TaNiGa (space group F-43m) (-2% biaxial strain in the (001) plane) was studied in PET-OMat-S (machine-learned potential), where its volume equals 15.4 Å³/atom.
Sr₆SnPbNF (space group F4̄3m) was studied in r2SCAN0, where its volume equals 28.4 Å³/atom.
Within PBEsol, NbVRh₂Pt₂Zn₂ (space group C222) (remark: doubtful: it relaxed to a cell whose proportions differ from the given one's by over 8%) is found to have a volume of 14.1 Å³/atom.
Within PBEsol, La₂Ir₂Pd (space group C2/m) is found to have a volume of 21.2 Å³/atom.
Li₃ClI₂ (space group Imm2) was studied in PBEsol, where its volume equals 27.4 Å³/atom.
Within EAM (force field), A15 W (+1.2% isotropic strain within the (110) plane) is found to have a volume of 15.5 Å³/atom. Measurements on unstrained W (Pm-3n) find a volume of 16.42 Å³/atom (diffraction).
Within PBEsol, Ir₂NiAgAl₄ (space group Cmmm) is found to have a volume of 13.6 Å³/atom.
Within bond-order (force field), ordered Zn₀.₅Cd₀.₅Te (space group P4̄m2) (superlattice with a 4 + 4 repeat) is found to have a volume of 30.6 Å³/atom.